Calculations on NiPtV (#44) (-3.6% biaxial strain in the (010) plane) with DFT-PBE yield a density of states within about 0.2 eV of the Fermi level of 0.774 states/eV per atom, a mean Fermi velocity of 3.936 10⁵ m/s, an energy relative to the unstrained cell of 30.09 meV/atom and a mean in-plane stress, positive in tension of -11.15 GPa.
In the lab, unstrained ZrTiO4 (alloy, Pbcn) shows a highest zone-centre phonon of 799 cm⁻¹ (Raman spectroscopy). With rigid-ion Morse (force field), we obtain for zirconium titanate (#65) (+4.5% shear strain between [100] and [010]) (remark: without LO-TO splitting) a top optical phonon of 909 cm⁻¹.
Calculations on CCo2O (#187) with WC yield a density of states within about 0.2 eV of the Fermi level of 0.981 states/eV per atom, a mean Fermi velocity of 1.618 10⁵ m/s, a spin polarisation near the Fermi level of -84.36 % and a largest spin moment on one atom of 0.976 μB.
With DFT-r2SCAN, we obtain for Zr4VCr2N7 (C2/m) (on the lattice of Nb4VCr2N7) a net moment of 0.5 μB per atom.
With DFT-r2SCAN, we obtain for C4MoTa2W (#38) (+3% biaxial strain in the (010) plane, other dimensions held) a mean distance to the nearest neighbour of 2.233 Å, a shortest distance from C to its first shell of neighbours of 2.221 Å and a longest distance from C to its first shell of neighbours of 2.344 Å.
With DFT-r2SCAN, we obtain for As3In4N (#25) a density of states within about 0.2 eV of the Fermi level of 0.029 states/eV per atom.
With rev-vdW-DF2, we obtain for Ag2CaHfSn4 (#123) a theoretical band gap of 0.0 eV.
Calculations on Ni3Ga (Pm-3m) with DFT-PBEsol yield a density of states within about 0.2 eV of the Fermi level of 0.915 states/eV per atom, a mean Fermi velocity of 2.356 10⁵ m/s, a spin polarisation near the Fermi level of -41.18 % and a largest spin moment on one atom of 0.281 μB.
Calculations on CrP8Ta (#5) (+2% biaxial strain in the (001) plane, other dimensions held) with DFT-r2SCAN yield a theoretical band gap of 0.0 eV.
With DFT-r2SCAN, we obtain for potassium hexaiodorhenate(IV) (#225) a largest spin moment on one atom of 2.532 μB.
With HSE06@PBE, we obtain for BaPbZr2O6 (Amm2) a theoretical band gap of 5.1 eV.
Calculations on W2MoReS8 (Cm) (+2% biaxial strain in the (100) plane) with GFN1-xTB (tight binding) yield a theoretical band gap of 0.0 eV.
With MACE-MPA-0 (machine-learned potential), we obtain for HfCo6Ge4Si2 (P-6m2) (-1% biaxial strain in the (11-20) plane) an energy relative to the unstrained cell of 3.271 meV/atom and a mean in-plane stress, positive in tension of -4.146 GPa.
With DFT (LDA), we obtain for GeSi4Sn3 (#3) a bulk modulus of 69 GPa.
Calculations on HfO8Ti2V (#6) (+1.6% uniaxial strain along [100]) with HSEsol yield a theoretical band gap of 2.7 eV.
With DFT-PBE, we obtain for CoFe3Pd2 (#156) (remark: doubtful: it includes the strain energy of another functional's geometry) an energy of formation of 0.1 eV per atom.
With DFT (LDA), we obtain for HfO6SnSr2 (#87) (remark: without LO-TO splitting) a top optical phonon of 817 cm⁻¹.
With DFT (LDA), we obtain for Ba2O6SnTi (#123) (started as Pmm2) (remark: doubtful: it includes the strain energy of another functional's geometry) an energy relative to the P4/mmm structure of 0.07 meV/atom.
Calculations on GeSn (#69) (+4.5% biaxial strain in the (001) plane) with MACE-MPA-0 (machine-learned potential) yield a volume of 24 Å³ per atom.
Calculations on hexagonal potassium antimonide (at 2 GPa) with vdW-DF2 yield a mean electron mass of 0.11 electron masses.
Calculations on InN4Sc3 (#12) with DFT-PBE yield a shortest distance from N to its first shell of neighbours of 2.202 Å and a longest distance from N to its first shell of neighbours of 2.348 Å.
Calculations on 2H-tungsten telluride with DFT (LDA) yield a lowest optical phonon at the zone centre (negative if imaginary) of 29.62 cm⁻¹.
With LAK, we obtain for Ge4NiRu (#166) (remark: doubtful: it includes the strain energy of another functional's geometry) an energy of formation of 0.0 eV per atom.
With DFT-r2SCAN, we obtain for Hf2N3V (#71) (spins ferromagnetic) a theoretical band gap of 0.0 eV.
Calculations on Al2B3Sb5 (#5) with HSE06@PBE yield a theoretical band gap of 1.2 eV.
With DFT-PBEsol, we obtain for Ag3I2Na3O2 (#115) (+2% biaxial strain in the (001) plane) a lattice constant a of 4.728 Å, a lattice constant c of 8.826 Å, a density of 5.709 g/cm³, a mean distance to the nearest neighbour of 2.455 Å, a shortest distance from Ag to its first shell of neighbours of 2.148 Å and a longest distance from Ag to its first shell of neighbours of 2.373 Å.
Calculations on Al2Co (#164) (spins ferromagnetic) with DFT-r2SCAN yield a density of states within about 0.4 eV of the Fermi level of 0.484 states/eV per atom, a spin polarisation near the Fermi level of -28.86 % and a largest spin moment on one atom of 1.077 μB.
With DFT (LDA), we obtain for Sb2Sn2Te5 (#1) a theoretical band gap of 0.0 eV.
Experimentally, Zn2SiO4 (R-3) has a formation enthalpy of -1636.7 kJ/mol (298 K). With DFT (LDA), we obtain for zinc silicate (#139) an energy of formation of -1.9 eV per atom.
With DFT-PBE, we obtain for TiNbCo4 (F-43m) (+0.75% biaxial strain in the (001) plane) a net moment of 0.2 μB per atom.
Calculations on dihafnium nitride (#136) (+1% uniaxial strain along [001]) with DFT-PBE yield a volume of 16 Å³ per atom.
Experiment gives unstrained BaTiO3 (P4mm) a density of 6.02 g/cm³ (300 K). Experiment gives unstrained BaTiO3 (tetragonal perovskite, P4mm) a = 3.992, c = 4.032 Å. With DFT-PBEsol, we obtain for tetragonal perovskite barium titanium oxide (-1.5% biaxial strain in the (100) plane) a lattice constant c of 3.991 Å, a density of 6.225 g/cm³, a mean distance to the nearest neighbour of 2.085 Å, a shortest distance from Ti to its first shell of neighbours of 1.857 Å and a strain normal to the (100) plane of 1.035 %.